Simulation summary

Q: What does r2SCAN meta-GGA give for a (11-20)-oriented surface of TiAgIn [P63/mmc] (film thickness 9.3 Å)?
A: The average distance from each atom to its closest neighbor is 2.808 angstrom, the slab thickness between the outermost nuclei is 7.465 angstrom and the shortest interatomic distance d_min is 2.662 angstrom.

Q: What does MGGAC give for a free-standing 2D crystal of ordered InTe0.5Se0.5 [Cm] (layer number N = 1) (remark: doubtful)?
A: The electron affinity (EA) is 3.6 eV.

Q: What does r2SCAN meta-GGA give for a (11-20)-oriented surface of CsYSnCl6 [P312] (film thickness 7.2 Å)?
A: The electron affinity (EA) is 2.6 eV.

Task: estimate the DFT-LDA result for Ca4Mg5Sc [P4/mmm].
Answer: electronic density of states near the Fermi level (within about 0.2 eV) 0.979 states/eV per atom

Q: What does DFT (PBEsol) give for the (311) surface of fluorite-type PtAl2 [Fm-3m] (14.2 Å film)?
A: The surface formation energy is 1.9 J/m².

Task: estimate the r2SCAN meta-GGA result for the point defect Nb_{Ta} in GaTaO4 [I41md] (1 of 8 replaced).
Answer: lattice constant a 6.560 angstrom, unit-cell parameter c 6.051 angstrom, mean dopant–neighbour distance over the 6 closest atoms 1.991 angstrom and relative change in volume per atom 0.027 %

Q: What does r2SCAN meta-GGA give for a (010)-oriented surface of CaYO2Cl [C2/m] (film thickness 7.9 Å)?
A: The calculated min. direct gap is 4.139 eV.

Experiment gives undoped Na2In2SiS6 (monoclinic, Cc) a band gap of 3.27 eV.
Q: What does r2SCAN meta-GGA give for the point defect Sb_{S} (site 1 of 6) in Na2In2SiS6 [Cc] (1 of 24 replaced)?
A: The calculated largest energy gap near the Fermi level is 1.347 eV and the calculated E_gap (HOMO-LUMO) is 1.347 eV.

Task: estimate the HSE06+D3(BJ) result for a free-standing 2D crystal of TaSnSSe3 [Pm] (layer number N = 1) (remark: doubtful).
Answer: E_vac − EF 5.2 eV

Q: What does optPBE-vdW give for Zn substituting for Al (site 2 of 2) in Al2B4N5As [R3] (1 in 8) (remark: doubtful: it includes the strain energy of another functional's geometry)?
A: The energy of substitution is 3.5 eV.

Task: estimate the r2SCAN meta-GGA result for substitutional vanadium on the hafnium site in HfTiSnS6 [P3m1] (1 of 4 replaced).
Answer: total magnetic moment per cell 1 Bohr magnetons and maximum spin magnetic moment on a single atom 1.179 Bohr magnetons

Task: estimate the mBEEF result for Ti2TaNbAl10Hg2 [Pmm2] (close pair).
Answer: electronic density of states near the Fermi level (within about 0.4 eV) 0.483 states/eV per atom

Task: estimate the r2SCAN meta-GGA result for a (100)-oriented surface of Ba3Pt7Ga2 [C2/m] (film thickness 13.8 Å).
Answer: electronic density of states near the Fermi level (within about 0.2 eV) 0.391 states/eV per atom

Task: estimate the r2SCAN meta-GGA result for HfZrIr4 [F-43m].
Answer: mean atomic volume 17 Å³/atom

Task: estimate the revTPSS result for ordered Mg1.75Cd0.25Rh [Imma] (well-separated dopants).
Answer: electronic density of states near the Fermi level (within about 0.4 eV) 0.411 states/eV per atom

Task: estimate the HSE06 hybrid DFT result for NdTiGe [P4/nmm].
Answer: magnetization M 1.8 μB/atom

Q: What does r²SCAN+rVV10 give for ordered WS0.75Te1.25 [Cm]?
A: The CBM effective mass is 0.46 mₑ.

Q: What does TASK give for a (100)-oriented surface of LaRhNiSi2 [P4/nmm] (film thickness 8.2 Å)?
A: The electronic density of states near the Fermi level (within about 0.2 eV) is 0.607 states/eV per atom.

Q: What does HSE12s give for the point defect W_{Zr} in ZrAuIn [P63mc] (1 of 12 replaced)?
A: The electronic density of states near the Fermi level (within about 0.4 eV) is 0.303 states/eV per atom.

Q: What does r²SCAN-L give for the point defect Pd_{Pt}^{×} (3-fold site) in Pt2Pd4GeSi2 [P1] (27-atom simulation cell, with respect to the elemental phases) (remark: doubtful: it includes the strain energy of another functional's geometry)?
A: The defect formation energy is -0.2 eV.

Q: What does r2SCAN meta-GGA give for the point defect Mg_{Hf} in HfNi2Si2 [I4/mmm] (1 of 5 replaced)?
A: The energy of substitution is 2.1 eV.

Task: estimate the optB88-vdW result for the point defect Rh_{Ru} in pyrite-type RuO2 (1 of 8 replaced).
Answer: electronic density of states near the Fermi level (within about 0.4 eV) 0.514 states/eV per atom

In experiments on Fe2B (I4/mcm), the ordered moment is 1.9 μB (tetragonal CuAl2-type, for Fe).
Q: What does HSE06 hybrid DFT give for CuAl2-type Fe2B?
A: The electronic density of states near the Fermi level (within about 0.4 eV) is 0.301 states/eV per atom, the spin polarisation near the Fermi level is -19.05 % and the maximum spin magnetic moment on a single atom is 2.817 Bohr magnetons.

Task: estimate the DFT-LDA result for ScTaS4 [P2/m] (remark: doubtful: it includes the strain energy of another functional's geometry).
Answer: formation energy from the elements -1.5 eV/atom